compound  space group  case  method  remark  calculated smallest direct gap [eV]  experiment
hexagonal potassium antimonide  -  -  hybrid DFT (HSE06)  -  0.995  band gap = 1.1 eV (hexagonal, n-type photocathode)
CdCl<sub>4</sub>Mg  -  free-standing 2D crystal, +2% uniaxial strain in its plane, at right angles to a shortest lattice vector  DFT (PBEsol)  -  4.266  -
zinc blende GeSi  -  -  DFT-LDA  -  1.730  -
cesium aluminate (CsAlO<sub>2</sub>)  Fd-3m  +2% biaxial strain in the (001) plane, other dimensions held  HSE06@PBE  -  5.874  -
BrCs<sub>2</sub>IO<sub>6</sub>  Cm  -  DFT (PBEsol)  -  3.082  -
Bi<sub>3</sub>GeInTe<sub>7</sub>  P3m1  at 2 GPa  rVV10  doubtful: the gap is so narrow that the bands may be crossed or inverted  0.486  -
tetragonal lead titanium oxide  P4mm  -  vdW-DF-cx  -  2.864  -
As<sub>2</sub>B<sub>5</sub>P<sub>3</sub>  R3m  +2% biaxial strain in the (0001) plane  PBE0  -  4.107  -
1T-zirconium diselenide  P-3m1  -  DFT-LDA  -  0.970  smallest direct gap = 1.61 eV
LiBGeO4  I-4  -2.4% biaxial strain in the (001) plane  HSE06@PBE  -  7.051  -
cadmium hafnate (CdHfO<sub>3</sub>)  R32  -  HSE06@PBE  -  4.008  -
RuSe2  Pa-3  -  hybrid DFT (HSE06)  -  1.305  -